Compound & Space group & System & Functional & Remark & Result & experimental value \\
\hline
ordered Mg$_2$Sn$_{0.5}$Si$_{0.5}$O$_4$ & #12 & neutral Si-on-Mg antisite defect (Si$_{\mathrm{Mg}}$) (4-fold site), relative to the pure elements, supercell of 28 atoms & DFT-LDA & doubtful: it includes the strain energy of another functional's geometry & formation energy 4.05 eV & - \\
ordered Ta$_{0.5}$Nb$_{1.5}$Se$_{1.5}$S$_{1.5}$ & #6 & - & GGA-PBEsol & - & volume 18.4 Å3/atom & - \\
ScSbSe & #129 & (1 1 0)-oriented surface, 5.4-Å-thick slab & HSE & doubtful & E$_{vac}$ − E$_F$ 3.33 eV & - \\
Y$_2$Cu$_3$Ga$_2$ & #12 & - & GAM & - & electronic density of states near the Fermi level (within about 0.4 eV) 0.569 states/eV per atom & - \\
Nb3Au & P4/mmm & (110) surface, 4.8 Å film & HISS & doubtful & electronic density of states near the Fermi level (within about 0.2 eV) 0.824 states/eV per atom & - \\
Sr$_2$SbBr & #166 & (11$\bar{2}$0)-oriented surface, 11.9-Å-thick slab & BEEF-vdW & - & CBM depth below vacuum 3.28 eV & - \\
NbMo$_3$Al$_4$ & #107 & - & GGA-PBEsol & - & electronic density of states near the Fermi level (within about 0.4 eV) 0.650 states/eV per atom; Hill-averaged shear modulus G$_H$ 80.97 GPa; VRH Young's modulus 209.1 GPa; ω$_{max}$(Γ) of the simulation cell 352.9 cm^-1; alloy formation enthalpy from the P4/nmm parent compounds MoAl and NbAl 10.99 meV per atom; isotropic Poisson ratio (VRH) 0.291 & - \\
YWN$_3$ & #26 & - & HSE & - & enthalpy of formation -1.01 eV per atom & - \\
SnN2 & Pa-3 & - & optB86b-vdW & - & calculated energy gap 1.29 eV & - \\
Ti$_3$Nb$_2$Ru$_6$Al & #25 & neutral vacant Nb site (Vac$_{\mathrm{Nb}}$) (site 1 of 2), relative to the pure elements, supercell of 24 atoms & r²SCAN & - & formation energy 2.67 eV & - \\
Cu$_3$InSe$_4$ & #121 & (1 0 0)-oriented surface, 5.6-Å-thick slab & HISS & - & CBM depth below vacuum 4.06 eV & - \\
Bi$_3$TaO$_7$ & #20 & W on the Ta site (W$_{\mathrm{Ta}}$), 1/4 substitution & GGA-PBEsol & - & substitution energy 3.31 eV & - \\
Ti$_2$NbAl$_3$ & #164 & - & GGA-PBEsol & - & enthalpy of formation -0.28 eV per atom & - \\
Y$_2$In$_3$ & #43 & Ga on the In site (Ga$_{\mathrm{In}}$) (11-fold site), 1/18 substitution & PET-OMat-S (machine-learned potential) & - & substitution energy -0.14 eV & - \\
SnMoSe$_4$ & #8 & free-standing 2D crystal, layer count 1 & rVV10 & - & E$_{vac}$ − E$_F$ 5.49 eV & - \\
MnCoO$_4$ & #74 & Fe on the Mn site (Fe$_{\mathrm{Mn}}$), 1/4 substitution & r²SCAN & doubtful & substitution energy 1.69 eV & - \\
H$_3$Sn$_2$PCO$_3$Cl$_2$ & #2 & Ge on the P site (Ge$_{\mathrm{P}}$), 1/4 substitution & r2SCAN+rVV10 & - & calculated largest E$_g$ near the Fermi energy 2.871 eV; calculated highest occupied to lowest unoccupied eigenvalue gap 0.595 eV & - \\
TiNb$_6$Ga & #38 & Si on the Ga site (Si$_{\mathrm{Ga}}$), 1/4 substitution & PET-MAD-S 1.6 (machine-learned potential) & - & substitution energy -0.32 eV & - \\
ordered PtSe$_{1.5}$Te$_{0.5}$ & #12 & - & rev-vdW-DF2 & - & electronic density of states near the Fermi level (within about 0.4 eV) 0.336 states/eV per atom & - \\
ScHf$_2$NbCo$_8$ & #160 & Pd on the Co site (Pd$_{\mathrm{Co}}$) (site 2 of 4), 1/24 substitution & r²SCAN & - & a-axis length 4.789 angstrom; c-axis length 23.64 angstrom; average distance from the dopant site to its 6 nearest neighbors 2.510 angstrom; relative change in mean atomic volume 1.319 % & - \\
Pd2Si & P31m & - & GGA-PBEsol & - & a-axis length 6.457 angstrom; c-axis length 3.458 angstrom & - \\
Cu$_3$NiTe$_4$ & #215 & P on the Te site (P$_{\mathrm{Te}}$), 1/16 substitution & r²SCAN & - & substitution energy 0.37 eV & - \\
Ag3Cd2BiO6 & C2/m & S substituting for O (site 2 of 2), 1 in 18 & DFT-LDA & doubtful: the average over energy may be far from the value at the Fermi level itself, and can even change the other way & electronic density of states near the Fermi level (within about 0.4 eV) 0.274 states/eV per atom & - \\
Hf$_6$NiSe$_2$ & #189 & (10$\bar{1}$0)-oriented surface, 19.0-Å-thick slab & r2SCAN-L & doubtful: it includes the strain energy of another functional's geometry & specific surface energy 1.20 J m-2 & - \\
ScPt$_2$Zn$_3$ & #191 & Ti on the Sc site (Ti$_{\mathrm{Sc}}$), 1/6 substitution & r²SCAN & - & substitution energy 1.19 eV & - \\
SiGe$_2$N$_4$ & #11 & (0 1 0)-oriented surface, 6.0-Å-thick slab & optB86b-vdW & doubtful: it includes the strain energy of another functional's geometry & specific surface energy 2.40 J m-2 & - \\
La$_2$AsBi & #166 & - & HSE & - & electronic density of states near the Fermi level (within about 0.2 eV) 0.084 states/eV per atom & - \\
Pt2Au2Cu3 & P-1 & - & r²SCAN & - & electronic density of states near the Fermi level (within about 0.4 eV) 0.402 states/eV per atom & - \\
Mo$_4$Rh$_5$Zn & #123 & (1 0 1)-oriented surface, 10.8-Å-thick slab & HISS & - & calculated energy gap 0.00 eV & - \\
ferric oxide (Fe$_2$O$_3$) & - & (100)-cut slab, about 10 Å thick, with cobalt in place of the outermost iron & HSE & - & total magnetic moment per atom 0.53 μ_B/atom & - \\
CdB$_2$GeO$_6$ & #148 & - & AM05 & - & calculated largest E$_g$ near the Fermi energy 3.477 eV; calculated highest occupied to lowest unoccupied eigenvalue gap 3.477 eV & - \\
BiO2 & P-1 & - & HSE & - & calculated largest E$_g$ near the Fermi energy 2.262 eV; calculated highest occupied to lowest unoccupied eigenvalue gap 2.262 eV & BiO2 (C2/c): optical gap = 2.0 eV (at an unstated temperature) \\